First-principles data

We ran r²SCAN on monoclinic Li₄TiFe₃O₈ (space group C2/m, no. 12) and found that its net moment is 0.32 μB per atom.

We ran GGA-PBE on orthorhombic Ag₃Cu₃Sn₂ (space group Pmm2, no. 25) and found that its longest distance from Cu to its first shell of neighbours is 3.221 Å.

When cubic Sr₂SnTiO₆ (space group Fm-3m, no. 225) is calculated with GGA-PBE, the calculated band gap is 3.08 eV.

When orthorhombic Hf₂ZrTiO₈ (space group C222, no. 21) ((001) plane strained biaxially by +1.2%) is calculated with GGA-PBEsol (remark: doubtful), the hole mass (harmonic mean over directions) is 2.257 m_e.

We ran HSE06 on rhombohedral sodium metaniobate (NaNbO₃) (space group R3m, no. 160) and found that its calculated band gap is 3.80 eV. Experimentally, NaNbO3 (orthorhombic perovskite, Pbcm) has a band gap of 3.45 eV.

When thenardite (Na2SO4) (space group Fddd) is calculated with MACE-MPA-0+D3(BJ) (machine-learned potential), the volume is 12.7 Å³ per atom. As measured, it has a volume of 12.67 Å³/atom (diffraction).

When WTiV2Si4 (space group Pmm2) is calculated with WC, the density of states within about 0.2 eV of the Fermi level is 0.483 states/eV per atom.

We ran GGA-PBE on orthorhombic ordered Sn₀.₇₅Si₀.₂₅C (space group Amm2, no. 38) (Ima2 ordered phase) and found that its volume is 14.8 Å³ per atom.

When tetragonal FeCo₆Pt₇ (space group P4/mmm, no. 123) (at a pressure of 2.5 GPa) is calculated with EAM (force field), the volume is 12.7 Å³ per atom.

We ran vdW-DF2 on tetragonal AgBi (space group P4/mmm, no. 123) and found that its resistivity times mean free path, ρλ (in the basal plane) is 10.53 10⁻¹⁶ Ω m² and its resistivity times mean free path, ρλ (along c) is 14.50 10⁻¹⁶ Ω m².

We ran PET-MAD-S 1.6 (machine-learned potential) on hexagonal-diamond germanium ([11-20]–[0001] shear strain: +3.6%) and found that its lowest optical phonon at the zone centre (negative if imaginary) is 62.29 cm⁻¹.

When Ac2ZnSn (space group Fm-3m) is calculated with MACE-MPA-0 (machine-learned potential), the volume is 32.6 Å³ per atom.

We ran PET-OMat-S (machine-learned potential) on ZnAl6SiN8 (space group Pm) (+0.75% biaxial strain in the (010) plane) and found that its energy relative to the unstrained cell is 1.499 meV/atom and its mean in-plane stress, positive in tension is 2.935 GPa.

We ran GGA-PBE on A-type yttrium sesquioxide and found that its static permittivity is 21.8. In experiments on Y2O3 (cubic, Ia-3), the static permittivity is 15.

We ran GGA-PBEsol on a sheet of HfVSe₂Te₂ (uniaxial Δa/a0 = +2% at fixed transverse dimensions, with a the shortest lattice vector) and found that its density of states within about 0.2 eV of the Fermi level is 0.586 states/eV per atom, its spin polarisation near the Fermi level is 74.95 % and its largest spin moment on one atom is 1.480 μB.

When Li2Zn2GaSb (space group R3m) is calculated with vdW-DF, the density of states within about 0.2 eV of the Fermi level is 0.234 states/eV per atom.

We ran PBE+U on tetragonal Sm₃TbFe₄O₁₂ (space group P-42m, no. 111) and found that its lattice constant a is 5.485 Å and its lattice constant c is 7.800 Å.

We ran r²SCAN on tetragonal Pb₂BiVO₆ (space group P4/mmm, no. 123) (at a pressure of 3 GPa) (remark: not the ground state; doubtful) and found that its density of states at the Fermi level is 0.076 states/eV per atom.

We ran GGA-PBEsol on monoclinic GaAl₅As₆ (space group Cm, no. 8) (remark: doubtful) and found that its mean electron mass is 0.32 electron masses.

We ran SCAN on cubic KCu₃VS₄ (space group P-43m, no. 215) and found that its net moment is 0.11 μB per atom.

When rock-salt stannous telluride is calculated with r²SCAN, the shear modulus (Hill average) is 30.59 GPa, the Young's modulus (Hill average) is 74.54 GPa, the elastic constant C11 is 126.7 GPa, the elastic constant C12 is 2.83 GPa, the elastic constant C44 is 18.26 GPa and the Poisson's ratio (Hill average) is 0.218. Experiment gives SnTe (Fm-3m) a shear modulus of 20.8 GPa (isotropic average of measured elastic constants), a Young's modulus of 51.2 GPa (ultrasonic pulse echo), a C11 of 112.5 GPa (298 K), a C12 of 2.1 GPa (298 K), a C44 of 9.7 GPa (rock salt, 293 K) and a Poisson's ratio of 0.267 (isotropic average of measured elastic constants).

We ran MS2 on monoclinic Cr₃Se₄ (space group C2/m, no. 12) and found that its net moment is 1.42 μB per atom.

When a sheet of ZrSnS₂Se₂ (+3% equibiaxial in-plane strain) is calculated with RPBE, the electron affinity is 5.60 eV.

When ZrMoCN (space group R3m) is calculated with MACE-MPA-0 (machine-learned potential), the lowest optical phonon at the zone centre (negative if imaginary) is 86.69 cm⁻¹.